Simulation summary

Q: What does r²SCAN give for NaAg₂ScCl₆ (space group R3̄)?
A: The low-frequency dielectric constant is 9.7.

Task: estimate the GGA-PBEsol result for Mg2CdS3 (space group Cc).
Answer: minimum optical phonon frequency ω_min at the Γ point (imaginary modes negative) 52.63 cm^-1, one-third of the trace of the high-frequency dielectric tensor 4.718 and direction-averaged n(0) 2.172

Task: estimate the GGA-PBEsol result for NbAuAl (space group P6̄m2).
Answer: enthalpy of formation -0.28 eV per atom

Task: estimate the r²SCAN result for ScAsS3Se (space group P1).
Answer: CBM effective mass 0.96 m_0

Task: estimate the HSE result for yttrium niobate (YNbO₄) (space group P2/c).
Answer: theoretical electronic band gap 5.05 eV
When YNbO4 (monoclinic fergusonite, C2/c) is measured, the band gap is 4.55 eV (powder, UV-vis diffuse reflectance).

Q: What does r²SCAN give for SrSnN₂ (space group I4̄2d)?
A: The volume per atom is 17.0 Å^3/atom.

Task: estimate the HISS result for IrN2 (space group P21/c) (+2.4% biaxial strain in the (010) plane).
Answer: volume per atom 9.2 Å^3/atom

Q: What does r²SCAN give for Rb₂MgC₂O₆ (space group R3̄m) (remark: doubtful)?
A: The hole effective mass (harmonic mean over directions) is 1.872 m_0.

Task: estimate the AM05 result for SnGe4Se6 (space group C2/m) (remark: doubtful: it includes the strain energy of another functional's geometry).
Answer: formation energy referenced to the C2/m phases of Sn₅Se₆ and Ge₅Se₆ 1.878 meV per atom

Q: What does optB88-vdW give for CsKGa₂S₄ (space group I422)?
A: The theoretical electronic band gap is 2.80 eV.

Task: estimate the GGA-PBEsol result for tetragonal zircon BiVO4 (space group I41/amd).
Answer: elastic tensor component C33 284.5 GPa, elastic tensor component C44 35.37 GPa, Poisson's ratio (Voigt–Reuss–Hill average) 0.362, longitudinal acoustic velocity (polycrystalline average) 5.225 km s⁻¹, transverse wave speed c_T in a polycrystalline solid 2.429 km s⁻¹ and Θ_D (elastic) 335.9 K

Q: What does DFT-LDA give for ZrAu2In (space group Pmmm) (remark: doubtful)?
A: The mean Fermi speed is 6.014 10⁵ m/s.

Task: estimate the SevenNet-l3i5 (machine-learned potential) result for hafnium orthosilicate (HfSiO₄) (space group I4₁/amd) (-1% biaxial strain in the (110) plane).
Answer: elastic strain energy 2.177 meV per atom and average in-plane stress (σ_xx + σ_yy)/2 (tensile > 0) -3.186 GPa

Task: estimate the r2SCAN+D3(BJ)-ATM result for BiTaSe₄ (space group I4₁/a).
Answer: hole effective mass (harmonic mean over directions) 0.542 m_0

Q: What does GGA-PBEsol give for Mg₃Hf₃Ir₃In₂Ga (space group Imm2)?
A: The bulk modulus B_0 is 148 GPa.

Task: estimate the vdW-DF3-opt1 result for ZrIr₂Li (space group P4/mmm).
Answer: average DOS within approximately ±0.2 eV of the Fermi level 0.546 states/eV per atom